First-principles data

The (100) surface of TiNiGeSi [Pmn21] (7.7 Å film) was studied in BLYP, where its near-Fermi-level density of states (DOS, window half-width ≈ 0.2 eV) equals 0.564 states/eV per atom.
Within GGA-PBE, a (1 1 0)-oriented surface of RuFe2Ni intermetallic [P4/mmm, no. 123] (4.2 Å thick film) is found to have a WF of 4.43 eV.
Sb on a lattice site in diamond-cubic Ge [Fd-3m, no. 227] (1 of 32 replaced) was studied in GGA-PBEsol, where its lattice parameter a equals 5.729 angstrom, its average distance from the dopant site to its 4 nearest neighbors equals 2.650 angstrom and its relative change in mean atomic volume equals 2.210 %.
A (0 0 1)-oriented surface of MgSiO3 [Pnma, no. 62] (9.7 Å thick film) was studied in HSE06@PBE, where its electron affinity χ equals 2.88 eV.
Within WC, ordered Cd0.6Hg0.4Te [R3m, no. 160] (remark: doubtful: it includes the strain energy of another functional's geometry) is found to have a formation energy of -0.25 eV/atom.
Within GGA-PBE, a (1 0 0)-oriented surface of tetragonal GeAs (5.6 Å thick film) is found to have a WF of 4.77 eV.
Within GGA-PBE, the (001) surface of rutile TiO2 [P42/mnm] (4.5 Å film) is found to have an electron affinity χ of 4.09 eV. Experiment gives TiO2 (rutile, P42/mnm) an electron affinity of 4 eV.
ordered Sn0.5Ge0.5Te [C2/m, no. 12] was studied in PET-OMAD-S (machine-learned potential), where its volume per atom equals 28.2 Å^3/atom.
AlB2-type ZrB2 [P6/mmm, no. 191] was studied in r²SCAN, where its volume per atom equals 10.3 Å^3/atom. As measured, ZrB2 (P6/mmm) has a volume of 10.18 Å³/atom (diffraction).
Within GGA-PBEsol, ordered In0.25Ga0.25Al0.5As0.5Sb0.5 [Fmm2, no. 42] is found to have a volume per atom of 27.0 Å^3/atom.
A (0001)-oriented surface of hexagonal WSi2 (11.1 Å thick film) was studied in r²SCAN (remark: doubtful: it includes the strain energy of another functional's geometry), where its γ_surf equals 2.02 J/m^2.
A neutral Hg-on-Se antisite in HgCdSeTe [R3m] (28-atom cell, from the pure elements) was studied in PET-OMAD-S (machine-learned potential), where its ΔE_f equals 2.32 eV.
Within r²SCAN, lithium silver tantalum telluride (LiAgTa2Te6) [C2/m, no. 12] (remark: doubtful) is found to have a near-Fermi-level density of states (DOS, window half-width ≈ 0.2 eV) of 0.117 states/eV per atom.
Within MACE-MPA-0 (machine-learned potential), ordered Ge0.5Si0.5O2 [C2221, no. 20] is found to have a volume per atom of 15.7 Å^3/atom.
Within GGA-PBE, gallium niobium silicide (GaNbSi2) [P21, no. 4] is found to have a near-Fermi-level density of states (DOS, window half-width ≈ 0.2 eV) of 0.330 states/eV per atom.
A (11-20)-oriented surface of Sn3CGe2 [P3m1, no. 156] (8.1 Å thick film) was studied in PET-MAD-S 1.6 (machine-learned potential), where its γ_surf equals 0.65 J/m^2.
A (1 1 0)-oriented surface of B2 AgSc (7.2 Å thick film) was studied in GGA-PBEsol, where its average nearest-neighbor distance equals 2.856 angstrom, its extent of the slab's atomic coordinates along the surface normal equals 4.762 angstrom and its shortest interatomic distance d_min equals 2.792 angstrom.
ReMoP2I2 [Pmc21] was studied in rev-vdW-DF2, where its near-Fermi-level density of states (DOS, window half-width ≈ 0.4 eV) equals 0.557 states/eV per atom.
Within GGA-PBEsol, ordered Mg0.2Cd0.8Se0.6Te0.4 [R3m, no. 160] (remark: doubtful: the gap is so narrow that the bands may be inverted) is found to have a hole effective mass m_h* harmonically averaged over directions of 0.175 m0.
Within GGA-PBEsol, a sheet of B4C2TeSe (remark: doubtful) is found to have a WF of 3.08 eV.
rutile MoO2 was studied in DFT-LDA, where its magnetic moment per atom equals 0.50 μB per atom.
A (10-11) slab of Te (about 10 Å thick, with selenium in place of the outermost tellurium) was studied in r²SCAN, where its electron affinity χ equals 4.81 eV.
Within DFT-LDA, In3P2As [P3m1, no. 156] is found to have a volume per atom of 25.6 Å^3/atom.
Within PET-MAD-S 1.6 (machine-learned potential), a 2D sheet of ReMoSe3S is found to have a mixing enthalpy ΔH_mix with respect to MoReS4 and MoReSe4 in the same 2D structure of 9.869 meV/atom.
A (11-20)-oriented surface of ordered Ga0.5Al0.5As0.75Sb0.25 [R3m, no. 160] (4.2 Å thick film) was studied in PET-OMat-S (machine-learned potential), where its γ_surf equals 0.45 J/m^2.
hP12-WB2 was studied in GGA-PBE (remark: doubtful: the average over energy may be far from the value at the Fermi level itself, and can even change the other way), where its near-Fermi-level density of states (DOS, window half-width ≈ 0.4 eV) equals 0.281 states/eV per atom.
Within GGA-PBE, AgCu5Sn2 intermetallic [Amm2, no. 38] is found to have a near-Fermi-level density of states (DOS, window half-width ≈ 0.4 eV) of 0.259 states/eV per atom.
Within PET-MAD-S 1.6 (machine-learned potential), PbCdTe2 [R-3m] is found to have a volume per atom of 31.5 Å^3/atom.
GaB5Sb2As4 [Cm, no. 8] was studied in MACE-MPA-0 (machine-learned potential), where its polycrystalline longitudinal sound velocity equals 5.580 km/s, its speed of sound (shear waves, polycrystal) equals 2.911 km/s and its elastic Debye temperature θ_D equals 378.6 K.
magnesium scandium boride (MgScB4) [Pmmm, no. 47] was studied in DFT-LDA, where its near-Fermi-level density of states (DOS, window half-width ≈ 0.4 eV) equals 0.195 states/eV per atom.
A (0001)-oriented surface of hcp Au (21.9 Å thick film) was studied in r²SCAN, where its near-Fermi-level density of states (DOS, window half-width ≈ 0.2 eV) equals 0.294 states/eV per atom.
BiSbSe2Te [R3m] was studied in PBE+D3(BJ), where its volume per atom equals 28.9 Å^3/atom.